First-principles data

When La2CSe (R-3m) is calculated with PBE, the V/N is 25 Å³/atom.
When K2CrO3 (Cmc21) is calculated with r2SCAN+U, the computed VBM–CBM gap is 1.4 eV.
When Cs2Pt3S4 (Fmmm) is calculated with PBE, the V/N is 29 Å³/atom. Experiment gives it a volume of 26.22 Å³/atom (diffraction).
We ran r2SCAN on half-Heusler HfRhAs and found that its ρ is 10.72 g/cm3, its energy above the convex hull of competing phases is -92 meV atom⁻¹ and its cohesion energy is 5.96 eV per atom.
When ScPtZn (P6₃/mmc, no. 194) is calculated with r2SCAN, the computed VBM–CBM gap is 0.0 eV.
We ran RPBE against the same mixture on BiCuSeCl2 (Pnma) (compare: mixture) and found that its RPBE energy relative to the mixture of competing phases is 66 meV atom⁻¹.
When NaBeN (Pnma, no. 62) is calculated with G0W0 from r2SCAN, before the exciton, the computed G₀W₀ quasiparticle gap (excitonic effects neglected) is 3.63 eV.
When TmNi₂B₂ (C2/c, no. 15) is calculated with PBE (remark: 4f moments left out), the magnetization M is 0.0 μB per atom.
When Heusler Rh₂CuSn is calculated with PBE, the V/N is 15 Å³/atom. In the lab, it shows a volume of 14.51 Å³/atom (diffraction).
When ordered K₀.₅Li₀.₅F (P4/nmm, no. 129) is calculated with r2SCAN, the ρ is 2.66 g/cm3, the energy above the convex hull of competing phases is 7 meV atom⁻¹ and the cohesion energy is 4.08 eV per atom.
When K₂AgAuCl₆ (P2₁/c, no. 14) is calculated with HSE06, the computed minimum direct energy gap is 1.04 eV.
We ran r2SCAN+rVV10 on cesium hexabromoniobate(V) (F4̄3m, no. 216) and found that its magnetization M is 0.0 μB per atom.